Computed values

| Formula | Symmetry | Case | Functional | Remark | Calculated band gap [eV] | experimental value |
|---|---|---|---|---|---|---|
| trigonal ordered In₁.₅Ga₁.₅N₂Sb | No. 156 | - | PBE | - | 0.0 | - |
| cubic ordered Al₀.₂₅Ga₀.₇₅P | No. 215 | - | HSE06@PBE | - | 2.3 | - |
| monoclinic ordered Mg₀.₃₇₅Zn₀.₆₂₅O | No. 6 | - | PBE+D3(BJ) | - | 1.6 | - |
| wurtzite AlN | P63mc | -0.5% uniaxial strain along [0001] | HSE06@PBE | - | 5.5 | unstrained AlN (wurtzite, P63mc): band gap = 6.2 eV (298 K) |
| In2Al2P3Sb | Pm | - | PBE | doubtful: the gap is so narrow that the bands may be crossed or inverted | 0.1 | - |
| Ga2TeSe | P3m1 | - | PBE0@PBE | - | 1.8 | GaTe0.5Se0.5 (alloy, monoclinic, C2/m): band gap = 1.8 eV (nanostructure, photoluminescence) |
| tetragonal ordered Ba₀.₅Ca₀.₅HfO₃ | No. 99 | - | HSE06 | - | 5.0 | - |
| tetragonal RbBiZr₂O₆ | No. 123 | same cell size and shape as KBiZr₂O₆ | PBE | - | 2.0 | - |
| scheelite-type AgTcO4 | I41/a | - | MS2 | - | 1.4 | - |
| tetragonal AlPt₂ | No. 139 | - | AM05 | - | 0.0 | - |
| ZrSnS4 | - | sheet | HSE03 | - | 0.9 | - |
| monoclinic ordered In₀.₂₅Ga₀.₂₅Al₀.₅As₀.₂₅P₀.₅Sb₀.₂₅ | No. 6 | - | HSE06@PBE | - | 0.9 | - |
| In3NAs2 | Immm | - | PBE | - | 0.0 | - |
| orthorhombic Ti₂CN | No. 59 | ε = +1.6% along [010], all other strain components zero | SCAN | - | 0.0 | - |
| LaMn2Ge2 | I4/mmm | spins alternating (100) planes | PBE | - | 0.0 | - |
| cubic Cs₂CuGaI₆ | No. 225 | - | PBE | - | 0.0 | - |
| rhombohedral CdMg₆Se₂Te₅ | No. 160 | - | PBE | - | 1.3 | - |
| tetragonal Pb₂SnNbO₆ | No. 123 | at 12 gigapascals | PBE | - | 0.0 | - |
| orthorhombic ordered Ge₀.₅Si₀.₅O₂ | No. 31 | sheared by +4.5% between the [001] and [100] axes | r2SCAN | - | 3.9 | - |
| tetragonal BaCd₂PAs | No. 99 | - | HSE06 | - | 1.0 | - |
| CuAu-type In₀.₅Ga₀.₅P | - | - | PW91 | - | 0.7 | In0.5Ga0.5P (phase not stated): band gap = 1.83 eV (p-type layer in tandem cell) |
| zinc-blende InAs | No. 216 | biaxial ε∥ = -2.4%, (001) plane | LDA | - | 0.0 | unstrained InAs (F-43m): band gap = 0.41 eV (12 K, photoluminescence) |
| tetragonal PbZrO₃ | No. 99 | same cell size and shape as PbTiO₃ | PBE | doubtful: it relaxed to a cell whose proportions differ from the given one's by over 8% | 2.0 | - |
| hexagonal InPS₂ | No. 187 | - | rVV10 | - | 0.0 | - |